compound; space group; case; measured; method; remark; result
trigonal PbGe8Si3; P3m1; -; -; DFT-PBEsol; -; "Hill shear modulus 39.69 GPa; Hill Young's modulus EH 99.14 GPa; elastic tensor component C11 121.8 GPa; elastic tensor component C12 43.15 GPa; elastic tensor component C13 29.56 GPa; elastic tensor component C33 144.1 GPa"
cubic PdFe4Hf; F-43m; -; -; DFT-r2SCAN; -; "density of states within about 0.2 eV of the Fermi energy 0.737 states/eV per atom; spin polarization around the Fermi energy -67.12 %; largest on-site spin moment 2.635 μB"
Sr2IrCoSi2; P-4m2; -; -; DFT-PBEsol; -; bulk modulus B 40 GPa
cubic BiAgCaSr; F-43m; -; -; DFT-HSE06; doubtful; calculated band gap 0.3 eV
cubic AgAuMg2; Fm-3m; -; -; DFT-r2SCAN; -; "electron-phonon coupling constant λ 0.276; electron mean free path (EMFP) at 300 K 22.02 nm"
monoclinic GaIn3As3Sb; Pm; -; -; DFT-r2SCAN; -; atomic volume 29 Å³ per atom
Au2HgSnTe4; I-42m; -; -; DFT-PBEsol; -; "elastic tensor component C33 59.48 GPa; elastic tensor component C44 20.59 GPa; polycrystalline Poisson's ratio ν (Hill average) 0.375; longitudinal sound velocity vl (polycrystalline) 2.977 km/s; aggregate shear-wave velocity VS 1.331 km/s; θD from the mean sound velocity 140.0 K"
TiWAlC; P-3m1; -; -; DFT-HSE06; -; atomic volume 13 Å³ per atom
tetragonal La2O2Te; I4/mmm; -; volume 22.13 Å³/atom (diffraction); DFT-PBEsol; -; atomic volume 22 Å³ per atom
trigonal GePb2Te3; P-3m1; under an applied pressure of 2 GPa; -; CAM-B3LYP; -; calculated minimum vertical band gap 3.235 eV
orthorhombic Au8CuCo; Cmmm; -; -; HSEsol; "not the ground state; doubtful"; density of states within about 0.2 eV of the Fermi energy 0.238 states/eV per atom
MgBr2; P63mc; on the lattice of MgCl2; unstrained MgBr2 (P-3m1): band gap 8.2 eV; LDA (VWN); -; calculated band gap 4.5 eV
YTlS2; R-3m; -; -; DFT-PBEsol; -; atomic volume 25 Å³ per atom
trigonal Ga2B4As3Sb3; P3m1; +2% biaxial (0001) strain at constant perpendicular cell length; -; PET-OMat-S (machine-learned potential); -; lowest optical phonon frequency at Γ (imaginary shown as negative) 45.44 1/cm
monoclinic ScTlCl2F4; C2/m; -; -; DFT-r2SCAN; doubtful: two programs disagree under PBEsol; "a 10.03 Å; length of lattice vector c 5.098 Å"
orthorhombic Rh2Mo; Cmcm; -; -; DFT-PBEsol; -; lowest optical phonon frequency at Γ (imaginary shown as negative) 119.0 1/cm
monoclinic BiSbTe2I2; Pm; -; -; GLLB-SC; -; CBM effective mass 0.35 mₑ
YScInAl; P4mm; -; -; MS-B86bl; -; "density of states within about 0.2 eV of the Fermi energy 0.494 states/eV per atom; mean Fermi speed 3.757 10⁵ m/s"
Mo6PtCu; Pm-3; -; -; DFT-HSE06; doubtful: it includes the strain energy of another functional's geometry; ΔHf 0.1 eV per atom
monoclinic Ba2Sb2O5; P2_1/c; -; -; MACE-MPA-0+D3(BJ) (machine-learned potential); -; atomic volume 18 Å³ per atom
triclinic InS3; P1; -; -; r²SCAN+D3(BJ); -; atomic volume 25 Å³ per atom
tetragonal ordered Sn0.5Ge0.25Si0.25; I-42d; -; -; PET-OMat-S (machine-learned potential); -; ΔHf 0.1 eV per atom
orthorhombic Ca2Cl3F; Pmn2_1; -; -; WC; -; CBM effective mass 0.95 mₑ
tetragonal SnBeSb2; I-42d; -; -; DFT-r2SCAN; -; "a 6.078 Å; length of lattice vector c 12.20 Å; calculated density 5.471 g/cm^3; average nearest-neighbor distance 2.558 Å; mean separation ⟨d⟩ between tin and its 4 closest neighbors 2.827 Å"